DFT results

compound	space group	case	experimental value	theory	calculated smallest direct gap [eV]
orthorhombic In6Ga2Te7S	Amm2, no. 38	-	-	HSE	0.370
trigonal InAl2Sb3	P3m1, no. 156	-	-	PBE+D4	0.489
trigonal CdHgBe2S4	P3m1, no. 156	-	-	HSE06@PBE	1.896
2H-SiC	P63mc	started as wurtzite	SiC (3C, F-43m): smallest direct gap 6.0 eV (298 K)	GGA-PBE	3.978
enargite-type Cu3PSe4	-	-1% equibiaxial strain in (100)	unstrained Cu3PSe4 (Pmn21): band gap 1.35 eV (optical band gap)	HSEsol	1.103
tetragonal LaTaO4	P-4m2, no. 115	-	-	HSEsol	4.065
orthorhombic Sr2BiTaO6	Amm2, no. 38	at a pressure of 3 GPa	-	r²SCAN	2.021
monoclinic InScN2	Cm, no. 8	-	-	PBEsol0	3.454